First-principles data

As measured, unstrained PtS (P42/mmc) has a volume of 18.36 Å³/atom (diffraction). We ran DFT-r2SCAN on platinum sulfide (PtS) (P4_2/m) ([110] axis strained uniaxially by -1.5%) and found that its volume is 17.1 Å³ per atom.
We ran DFT-PBEsol on Mg5OSe4 (I-4m2) and found that its lowest optical phonon at the zone centre (negative if imaginary) is 43.49 cm⁻¹, its mean electronic relative permittivity is 4.861, its long-wavelength refractive index (mean over directions) is 2.205 and its birefringence (extraordinary less ordinary index) is 0.073.
When SnPtS2Se2 (P-3m1) is calculated with r²SCAN+rVV10, the theoretical smallest direct gap is 1.468 eV.
When the Zr-Mg compound Zr3Mg (Pmmm) (using the Zr3Zn cell parameters) is calculated with r²SCAN-L, the theoretical band gap is 0.00 eV.
When VSnS2Se2 (P-3m1) (on the lattice of NbSnS2Se2) is calculated with r²SCAN+rVV10, the density of states within about 0.2 eV of the Fermi level is 0.290 states/eV per atom, the spin polarisation near the Fermi level is 86.34 % and the largest spin moment on one atom is 1.401 μB.
We ran PET-OMat-S (machine-learned potential) on Al2Rh (C2/m) and found that its volume is 14.8 Å³ per atom.
When BeZnSeTe (Pmm2) ([001] axis strained uniaxially by +1%) is calculated with PBEsol on HSE06 bands+SOC, the electron mobility at 300 K (mean over directions) is 367.1 cm²/(V s), the electron mobility at 300 K (along the stress) is 355.5 cm²/(V s), the electron mobility at 300 K (across the stress, on average) is 372.9 cm²/(V s), the hole mobility at 300 K (mean over directions) is 194.2 cm²/(V s), the hole mobility at 300 K (along the stress) is 144.1 cm²/(V s) and the hole mobility at 300 K (across the stress, on average) is 219.3 cm²/(V s).
We ran DFT-r2SCAN on AgAl3Sb2Te2 (P-4m2) and found that its lowest optical phonon at the zone centre (negative if imaginary) is 34.18 cm⁻¹, its mean lattice thermal conductivity at 300 K is 3.954 W/(m K), its lattice thermal conductivity across the c axis at 300 K is 5.106 W/(m K), its lattice thermal conductivity along the c axis at 300 K is 1.652 W/(m K) and its mean lattice thermal conductivity at 300 K with a single isotope of each element is 3.998 W/(m K).
When Ba6SSe3Te2 (C2/m) is calculated with PET-OMAD-S (machine-learned potential), the energy of formation is -1.93 eV per atom.
We ran r²SCAN+D3(BJ)-ATM on AuBr3 (P-1) (at 3 GPa) and found that its theoretical band gap is 0.73 eV.
We ran DFT-PBEsol on the Mo-Ir-Cu compound Mo3Ir2Cu3 (Amm2) and found that its density of states within about 0.2 eV of the Fermi level is 1.008 states/eV per atom, its shear modulus (Hill average) is 54.62 GPa, its Young's modulus (Hill average) is 152.6 GPa, its Poisson's ratio (Hill average) is 0.397, its longitudinal speed of sound in a polycrystal is 4.956 km/s and its transverse speed of sound in a polycrystal is 2.050 km/s.
We ran BEEF-vdW on AlSn3Cu2 (Fmm2) (-1.2% uniaxial strain along [010]) and found that its density of states within about 0.2 eV of the Fermi level is 0.395 states/eV per atom, its energy relative to the unstrained cell is 0.726 meV/atom and its uniaxial stress, positive in tension is -0.825 GPa.
We ran DFT (LDA) on potassium gallium selenide (KGaSe2) (I-42d) and found that its energy of formation is -0.96 eV per atom.
When Ge4S2Se5Te (P3m1) is calculated with BEEF-vdW, the volume is 25.0 Å³ per atom.
We ran PET-OMAD-S (machine-learned potential) on WPt2Cu (P4/mmm) (-1.5% biaxial strain in the (100) plane) (remark: without LO-TO splitting) and found that its top optical phonon is 223 cm⁻¹.
When Sn2STeSe2 (Cm) is calculated with HSE06+D3(BJ), the mean electron mass is 0.41 electron masses.